Simulation summary

Task: estimate the PBEsol+DMFT result for Au2NiSn in R3m.
Answer: largest lasting moment of a d shell in the paramagnet 0.171 μB, largest instantaneous moment of a d shell 0.973 μB and mass enhancement of the quasiparticles 1.460

Task: estimate the PBEsol result for Au<sub>5</sub>In in #155.
Answer: density of states within about 0.2 eV of the Fermi level 0.302 states/eV per atom

Q: What does SevenNet-0 (machine-learned potential) give for Cs4SrCaMg2Bi4 in C2 (remark: doubtful: it relaxed to a cell whose proportions differ from the given one's by over 8%)?
A: The energy relative to the I-42m order is -13.14 meV/atom.

Task: estimate the r2SCAN result for InB5P3As3 in Cm.
Answer: volume 14.6 Å³/atom

Task: estimate the LDA (VWN) result for PtNi<sub>3</sub> in #139 (nonmagnetic calculation) (remark: doubtful: it includes the strain energy of another functional's geometry).
Answer: energy relative to the ferromagnetic start 20.53 meV per Ni atom

Task: estimate the HSE06 result for CdZn<sub>5</sub>STe<sub>3</sub>Se<sub>2</sub> in #6 (constrained to the MgZn<sub>5</sub>STe<sub>3</sub>Se<sub>2</sub> lattice).
Answer: mean distance to the nearest neighbour 2.502 Å and mean distance from the Cd site to its 4 nearest neighbours 2.686 Å

Q: What does HSE06+D3(BJ) give for CuGaSeTe in #160?
A: The calculated band gap is 0.00 eV.
Experimentally, CuGaSeTe (I-42d) has a band gap of 1.4 eV (film, optical transmittance and reflectance).

Q: What does r2SCAN give for Mg<sub>3</sub>VCo<sub>4</sub> in #166?
A: The volume is 12.6 Å³/atom.

Q: What does PBEsol give for ordered Cd<sub>0.6</sub>Zn<sub>0.4</sub>Te in #119?
A: The bulk modulus is 45 GPa.

Q: What does LDA give for Bi<sub>5</sub>As<sub>4</sub>Te in #71 (remark: doubtful: it includes the strain energy of another functional's geometry)?
A: The formation energy is 0.01 eV/atom.

Q: What does GFN1-xTB (tight binding) give for ordered Sn<sub>0.1</sub>Ge<sub>0.1</sub>Si<sub>0.8</sub> in #44 (uniaxial [001] strain of -1%)?
A: The volume is 23.0 Å³/atom.

Q: What does PBEsol give for NbSn<sub>2</sub> in #70?
A: The calculated band gap is 0.00 eV.
As measured, it has a band gap of 0 eV (a metal, no gap).

Q: What does r2SCAN give for Al4NP2As in P3m1?
A: The volume is 18.3 Å³/atom.

Q: What does HSE06 give for ZrScZn<sub>4</sub> in #186 (constrained to the ScAgZn<sub>4</sub> lattice)?
A: The density of states within about 0.4 eV of the Fermi level is 0.730 states/eV per atom.

Q: What does WC give for Na<sub>3</sub>LuCl<sub>6</sub> in #148?
A: The elastic constant C33 is 35.41 GPa, the elastic constant C44 is 11.68 GPa, the Poisson's ratio (Hill average) is 0.300, the longitudinal speed of sound in a polycrystal is 3.414 km/s, the transverse speed of sound in a polycrystal is 1.824 km/s and the elastic Debye temperature is 204.1 K.

Task: estimate the PBEsol result for UGe2 in Cmmm (+4.5% biaxial strain in the (100) plane, other dimensions held).
Answer: mean distance to the nearest neighbour 2.862 Å, shortest distance from U to its first shell of neighbours 2.906 Å and longest distance from U to its first shell of neighbours 3.566 Å

Q: What does PET-OMat-S (machine-learned potential) give for Sm<sub>2</sub>NiSnO<sub>6</sub> in #123 (remark: without LO-TO splitting)?
A: The highest zone-center phonon is 830 cm-1.

Task: estimate the MACE-MPA-0 (machine-learned potential) result for Y<sub>3</sub>ScGa<sub>4</sub>O<sub>12</sub> in #6.
Answer: volume 11.1 Å³/atom

Task: estimate the r2SCAN result for gamma-Nb<sub>4</sub>N<sub>3</sub> (uniaxial [110] strain of +0.75%).
Answer: volume 11.9 Å³/atom

Task: estimate the r2SCAN result for TiCrIr6 in P-6m2.
Answer: bulk modulus 337 GPa

Q: What does evGW0@r2SCAN give for Nb2GeO6 in C2/c (on the lattice of Nb2SnO6)?
A: The calculated smallest direct gap is 3.466 eV.

Task: estimate the optPBE-vdW result for BaAl2O4 in P6322 (-1.2% biaxial strain in the (0001) plane).
Answer: volume 15.0 Å³/atom
When unstrained BaAl2O4 (P6322) is measured, the volume is 14.88 Å³/atom (diffraction).

Q: What does PBEsol+SOC give for Ce<sub>2</sub>MnCuSi<sub>4</sub> in #38?
A: The density of states within about 0.2 eV of the Fermi level is 1.427 states/eV per atom, the largest spin moment on one atom is 1.121 μB and the largest orbital moment on one atom, in size is 0.068 μB.

Task: estimate the PET-OMat-S (machine-learned potential) result for Pd<sub>9</sub>CuSn<sub>2</sub> in #123 (uniaxial [110] strain of -2%).
Answer: energy relative to the unstrained cell 2.377 meV/atom and uniaxial stress, positive in tension -2.525 GPa